compound, symmetry, case, theory, remark, result, expt.
Mo3V, Cmcm, -, r2SCAN meta-GGA, -, total EPC strength λ 0.254; electron mean free path (EMFP) at 300 K 16.50 nm, -
intermetallic Mg3Cu2In, P4/mmm, -, GGA-PBEsol, -, incompressibility 61 GPa, -
In2GaAl2P5 (indium gallium aluminum phosphide), I-4m2, -, TPSSh, -, calculated smallest valence-to-conduction band gap at the same k-point 2.151 eV, -
Mg3ZnO4 (magnesium zinc oxide), P-43m, -, DD-PBE0, -, calculated smallest valence-to-conduction band gap at the same k-point 5.600 eV, -
TiTaSi4 (titanium tantalum silicide), F222, -, r2SCAN meta-GGA, -, mass density 6.651 g cm⁻³; average nearest-neighbor distance ⟨dNN⟩ 2.535 Å; a-axis length 4.785 Å; unit-cell edge length b 8.291 Å; lattice parameter c 8.588 Å; average distance from the Ta site to its 10 nearest neighbors 2.692 Å, -
Au (gold), Fm-3m, (111) plane strained biaxially by +3%, GGA-PBEsol, -, electron-phonon resistivity at 300 K 2.7 μΩ·cm, "unstrained Au (fcc, Fm-3m): resistivity = 2.35 μΩ cm (293 K)"
Cd5S3Se2, I-4m2, uniaxial strain ε = +1% along [001], Stillinger-Weber (force field), -, softest optical mode frequency at q = 0 (negative if unstable) 61.69 cm^-1, -
LiHfIrGe (lithium hafnium iridium germanide), F-43m, -, DFT-LDA, -, volume 14.5 Å³ per atom, -
HfZrTiN3 (hafnium zirconium titanium nitride), P3m1, -, GGA-PBEsol, -, volume 10.9 Å³ per atom, -
intermetallic AuCu2Zn, I-4m2, -, DFT-LDA, -, volume 12.9 Å³ per atom, -
inverse perovskite Sr3SnO, -, (001) plane strained biaxially by +2.4%, r2SCAN meta-GGA, without LO-TO splitting, ω_max(Γ) 270 cm^-1, -
LiPF6 (lithium hexafluorophosphate), Fm-3m, -, GGA-PBEsol, -, ΔEf -2.78 eV per atom, LiPF6 (R-3): formation enthalpy = -2296 kJ/mol (298.15 K)
Ni2CuIn3, Cmmm, -, GGA-PBEsol, -, electron-phonon resistivity at 300 K 7.4 μΩ·cm, -
Zn2SiGeSe6, R3, uniaxial strain ε = -1.5% along [0001], r²SCAN+D3(BJ), -, a-axis length 6.371 Å; lattice parameter c 18.40 Å; mass density 5.431 g cm⁻³; average nearest-neighbor distance ⟨dNN⟩ 2.398 Å; d_min(Si–first shell) 2.467 Å; longest Si–X distance (X = first-shell neighbor) 2.474 Å, -
Sc3GaO (scandium gallium oxide), Pm-3m, cell parameters taken from Sc3FeO, r²SCAN+rVV10, -, density of states N(E) averaged over approximately EF ± 0.2 eV 0.592 states/eV per atom, -
CsRb2Ir3S6, Cm, -1% biaxial strain in the (001) plane, PET-MAD-S 1.6+D3(BJ) (machine-learned potential), -, volume 21.1 Å³ per atom, -
ZnY3N (zinc yttrium nitride), Pm-3m, -, GGA-PBEsol, -, mass density 5.486 g cm⁻³; average nearest-neighbor distance ⟨dNN⟩ 2.552 Å; a-axis length 4.714 Å; average distance from the Zn site to its 12 nearest neighbors 3.333 Å, -
intermetallic ScRhIn5, P4/mmm, -, PBEsol+DMFT, -, maximum long-time d-shell magnetic moment in the paramagnetic phase 0.041 Bohr magnetons; highest instantaneous on-site magnetic moment of the d electrons 1.113 Bohr magnetons; quasi-particle mass in units of the bare band mass 1.019, -
SrBiSe3, C2/m, -, GGA-PBEsol, -, hole effective mass mh* harmonically averaged over directions 0.282 m0; isotropic shear modulus μ (Hill approximation) 12.20 GPa; Young's modulus E in the Hill approximation 32.37 GPa; isotropic Poisson ratio (VRH) 0.327; polycrystalline longitudinal sound velocity 2.906 km/s, -
Au2Zn4GeSi, P-6m2, -, r2SCAN meta-GGA, -, ΔEf 0.19 eV per atom, -
KIF2, P6_3/mmc, (10-10) plane strained biaxially by +3%, PET-MAD-S 1.6 (machine-learned potential), -, softest optical mode frequency at q = 0 (negative if unstable) -32.99 cm^-1, -
NbTi3C2N2, I4/mmm, -, GGA-PBEsol, -, "elastic constant C33 650.1 GPa; elastic constant C44 185.3 GPa; isotropic Poisson ratio (VRH) 0.212; polycrystalline longitudinal sound velocity 9.796 km/s; speed of sound (shear waves, polycrystal) 5.921 km/s; elastic Debye temperature θD 907.4 K", -
intermetallic TaNbMo, I4/mmm, -, SevenNet-0 (machine-learned potential), -, "speed of sound (shear waves, polycrystal) 1.407 km/s; elastic Debye temperature θD 183.9 K", -
intermetallic HfPt2Cu, I4/mmm, -, vdW-DF3-opt2, -, volume 15.4 Å³ per atom, -